DFT results

When ZrTa2 (I4/mmm) is calculated with DFT-PBEsol, the lattice constant a is 3.348 Å, the lattice constant c is 10.26 Å, the density is 13.09 g/cm³, the mean distance to the nearest neighbour is 2.843 Å and the shortest distance between two atoms is 2.762 Å.

When a nanosheet of ScAgP$_{2}$S$_{6}$ (P$\bar{3}$1c) (layer count 1) is calculated with PBE+D3(BJ), the ionization energy is 6.08 eV.

We ran optB88-vdW on Si-site Ge in LuRu$_{2}$Si$_{2}$ (I4/mmm) (1 out of 10) and found that its density of states within about 0.4 eV of the Fermi level is 0.483 states/eV per atom.

When Li$_{3}$Cl$_{2}$Br (P3m1) is calculated with DFT-PBE, the bulk modulus is 23 GPa.

We ran DFT-PBE on In-site Ga (5-fold site) in diindium trisulfide (In$_{2}$S$_{3}$) (P6$_{1}$) (1 out of 12) (remark: doubtful: it includes the strain energy of another functional's geometry) and found that its substitution energy is -0.04 eV.

When a (11$\bar{2}$0)-oriented surface of Si$_{2}$CGe (R3m) (d$_{slab}$ = 5.2 Å) is calculated with revPBE, the work function is 4.59 eV.

We ran HSE06@PBE on a (10$\bar{1}$0)-oriented surface of B4 zinc monoxide (d$_{slab}$ = 8.5 Å) and found that its computed smallest direct gap is 2.631 eV. Experimentally, bulk ZnO (P63mc) has a band gap of 3.37 eV (powder, 10 K, photoluminescence).

When LiPt$_{2}$ (Fd$\bar{3}$m) is calculated with LAK (remark: doubtful), the density of states within about 0.4 eV of the Fermi level is 0.345 states/eV per atom.

When CoNiSi (Pnma) is calculated with PET-OMat-S (machine-learned potential), the energy of formation is -0.49 eV/atom.

We ran DFT-PBEsol on a (100)-oriented surface of In$_{2}$AlP$_{2}$Sb (Imm2) (d$_{slab}$ = 10.5 Å) and found that its electron affinity is 4.29 eV.

When the (11-20) surface of SiGe (P-3m1) (4.0 Å film, hydrogen-capped) is calculated with DFT-PBE, the electron affinity is 2.85 eV.

We ran DFT-PBEsol on a (101)-oriented surface of ThCr2Si2-type BaRh$_{2}$As$_{2}$ (d$_{slab}$ = 11.5 Å) and found that its mean distance to the nearest neighbour is 2.568 Å, its distance between the film's outermost nuclei is 10.51 Å and its shortest distance between two atoms is 2.348 Å.

When IrPt$_{3}$Ag$_{4}$ (P$\bar{6}$m2) is calculated with DFT-PBE (remark: doubtful), the density of states within about 0.4 eV of the Fermi level is 0.683 states/eV per atom and the energy of mixing from IrAg and PtAg in the P-6m2 structure is 25.99 meV/atom.

We ran PBE+D3(BJ) on a nanosheet of ZrSn$_{3}$S$_{8}$ (P2/m) (layer count 1) and found that its electron affinity is 5.83 eV.

We ran DFT-PBE on In-site Hf in InGa$_{2}$AsSb$_{2}$ (I$\bar{4}$m2) (1 out of 5) (remark: doubtful: it includes the strain energy of another functional's geometry) and found that its substitution energy is 0.61 eV.

We ran PET-OMat-S (machine-learned potential) on neutral interstitial As in InAlPAs (R3m) (-1.5% biaxial strain in the (0001) plane of the ordered structure, 28-atom supercell, referenced to the pure elements) and found that its defect formation energy is 2.58 eV.

We ran DFT-PBE on the (010) surface of Ni2SiGe (Pmc21) (16.9 Å film) and found that its density of states within about 0.2 eV of the Fermi level is 0.438 states/eV per atom.

When a (100)-oriented surface of Sb$_{2}$POCl (P4/nmm) (d$_{slab}$ = 7.8 Å) is calculated with DFT-PBEsol, the surface energy is 0.26 J/m2.

We ran DFT-PBE on In$_{2}$PSb (R3m) and found that its density of states within about 0.4 eV of the Fermi level is 0.074 states/eV per atom.

We ran DFT-PBEsol on the (010) surface of Na6ZnGe2 (C2/m) (10.4 Å film) and found that its density of states within about 0.2 eV of the Fermi level is 0.214 states/eV per atom.

When Sn-site As (site 3 of 4) in SiSn (Pmm2) (x_As = 12.5%) is calculated with DFT-PBE, the lattice constant a is 4.256 Å, the lattice constant b is 4.287 Å, the lattice constant c is 11.97 Å, the mean distance from the doped site to its 4 nearest neighbours is 2.611 Å and the change in volume per atom is -2.005 %.

We ran DFT (LDA) on MgSnZn$_{4}$O$_{6}$ (Cm) and found that its mean electron mass is 0.41 m_e.

When Ge replacing Al in a sheet of AlCl3 (25% Ge-doped) is calculated with LAK, the electron affinity is 5.80 eV.

When hafnium germanate (HfGeO$_{4}$) (Cmmm) is calculated with DFT-PBEsol, the volume is 10.9 Å³/atom. In experiments on HfGeO4 (I41/a), the volume is 10.34 Å³/atom (diffraction).